Benchmark for Gd3Au7Sn3 (P63/m)

Volume. Calculations give 21.58 Å³/atom with DFT-r2SCAN. Measurements give 21.01 Å³/atom (296 K, diffraction).